Computed values

Formula; Space group; Case; experimental value; Theory; Remark; Volume [Å³/atom]
B1 lead telluride; -; -; volume 29.18 Å³/atom (diffraction); PBEsol; -; 33.4
tetragonal Rh3Zn; No. 123; -; -; PBEsol; -; 13.4
tetragonal AlP (aluminum phosphide); No. 136; +3% equibiaxial strain in (100); -; PBEsol; -; 21.9
Mg3Cu2ZnSi2; P3m1; -; -; HISS+SOC; -; 16.6
Sc2Al3N5; Imm2; -; -; r2SCAN+SOC; -; 11.9
tetragonal AlN (aluminum nitride); No. 136; -; AlN (P63mc): volume 10.43 Å³/atom (diffraction); PBEsol; -; 10.9
tetragonal Sr4Ti3O10; No. 139; -0.5% equibiaxial strain in (001); -; r2SCAN; -; 12.5
cubic CO2 (carbon dioxide); No. 205; -; volume 14.82 Å³/atom (150 K, diffraction); rVV10; doubtful: two programs disagree under rVV10; 13.9
triclinic In2SnSi3O11; No. 1; -; -; rVV10; -; 14.5
trigonal Au5Cu; No. 164; -; -; optB88-vdW; -; 17.1
Ti2Mo2SSe7; P3m1; -; -; GFN1-xTB (tight binding); doubtful: it relaxed to a cell whose proportions differ from the given one's by over 8%; 19.5
orthorhombic Cs2MgZnAg2Se4; No. 21; -; -; r2SCAN; -; 29.9
orthorhombic Ti4PtCu; No. 65; -; -; r2SCAN; -; 15.6
chalcopyrite magnesium germanium phosphide; -; -; -; SG4; -; 21.7
antiperovskite Mg3NAs; Pm-3m; at 10 GPa; -; r2SCAN; -; 13.6
Ti3WCo2; P4/mmm; -; -; optB88-vdW; -; 14.0
ZrPdCuSn; F-43m; -; -; HSE12s; -; 17.2
trigonal Mg2Lu3In; No. 164; -; -; HSE06; -; 25.6
Sn6STe5; P-3m1; at 4 GPa; -; SG4; -; 27.3
ScRh3B2; P6/mmm; -; -; PET-OMat-S (machine-learned potential); -; 12.7
hexagonal In2O3 (indium oxide); No. 194; at 6 GPa; In2O3 (R-3c) at ambient pressure: volume 12.61 Å³/atom (diffraction); HSE06; -; 12.9
Zr2TaNbGe2; P-4m2; -; -; HISS+SOC; -; 18.4
Si3Sn; I4/mmm; -; -; r2SCAN+rVV10; -; 17.8
tetragonal CaZn2Cu4; No. 139; -; -; r2SCAN; -; 14.6
MnGa2Al6; P-62m; -; -; HSE12; -; 15.5
monoclinic Sr4GeTeI2; No. 10; +1.5% uniaxial deformation along [100]; -; HSE06; -; 39.5
trigonal HfV3Al2C2; No. 156; -; -; r2SCAN+SOC; -; 13.0
tetragonal Ta2V2GeSi; No. 99; -; -; r2SCAN-L; -; 14.9
tetragonal Au2BrI; No. 113; +1% uniaxial deformation along [110]; -; r2SCAN+D3(BJ); -; 29.9
tetragonal Cs2PbF2At2; No. 139; at 1.5 GPa; -; HISS; -; 33.1
rhombohedral InGa3PAs3; No. 160; -; -; PBEsol; -; 23.3
hexagonal Nb4Au3; No. 191; -; -; MS-PBEl; -; 17.5